## TiCoZnAl (F$\bar{4}$3m, cubic)
r2SCAN+rVV10 results
heat of formation: -0.37 eV atom⁻¹

## InSn$_2$F$_5$ (P$\bar{1}$, triclinic), gap: G0W0, wavelength: 589, thickness: 500
r2SCAN with independent particles and G0W0's gap, at long wavelengths results
independent-particle refractive index in the long-wavelength limit: 1.77
independent-particle birefringence Δn in the long-wavelength limit: 0.084

## Sc$_2$CSb (P6$_3$/mmc, hexagonal)
r²SCAN results
ρ: 5.16 g cm⁻³
energy of cohesion: 5.43 eV atom⁻¹
DOS(E$_F$): 0.266 per eV per atom

## GdMn2B6 (Immm)
r²SCAN results
ρ: 6.66 g cm⁻³
decomposition energy (negative if stable): 6 meV per atom
energy of cohesion: 5.85 eV atom⁻¹
DOS(E$_F$): 0.21 per eV per atom

## demicheleite-(Cl) (BiSCl) (Pnma)
derived from G0W0 from r2SCAN (with r2SCAN's spin-orbit coupling added) results
calculated absolute offset from 1.7 eV of the G₀W₀ energy gap E$_g$ including spin-orbit interaction: 0.47 eV

## Ca(ClO$_2$)$_2$ (C2, monoclinic)
r²SCAN results
calculated band gap: 1.87 eV

## LiRuSn4 (I4/mcm)
r2SCAN, from the optical spectrum results
intraband plasma energy ħω_p: 3.65 eV

## LiBePdBr$_5$ (Pm, monoclinic), compare: mixture
RPBE against the same mixture results
E$_{RPBE}$(compound) − E$_{RPBE}$(competing-phase mixture): 14 meV per atom

## ScIrAl5 (P4/mmm)
r²SCAN results
rms electron velocity at the Fermi level: 7.32 10⁵ m/s

## RbAlO2 (Fd-3m)
HSE06 results
V/N: 16.2 A^3/atom
observed: volume = 15.47 Å³/atom (diffraction)

## Na6OS2 (R-3)
r²SCAN results
heat of formation: -1.15 eV atom⁻¹

## LaPSe$_2$S$_2$ (Pnnm, orthorhombic)
r2SCAN+rVV10 results
ρ: 4.14 g cm⁻³
decomposition energy (negative if stable): 29 meV per atom
energy of cohesion: 4.41 eV atom⁻¹

## ZrAuTl (F$\bar{4}$3m, cubic)
HSE06 results
calculated smallest direct band-gap energy E$_g$,dir: 0.92 eV

## Na3PO4 (Pnma)
r²SCAN results
ρ: 2.80 g cm⁻³
energy of cohesion: 4.59 eV atom⁻¹
observed: Na3PO4 (P-421c): cohesive energy = 3550.7 kJ/mol (298 K)

## KBa$_4$B$_3$N$_6$ (Im$\bar{3}$m, cubic)
r²SCAN results
ρ: 4.49 g cm⁻³
decomposition energy (negative if stable): -20 meV per atom
energy of cohesion: 5.17 eV atom⁻¹

## I$_2$O$_5$ (P2$_1$/c, monoclinic)
G0W0 with spin-orbit coupling results
calculated band gap: 4.36 eV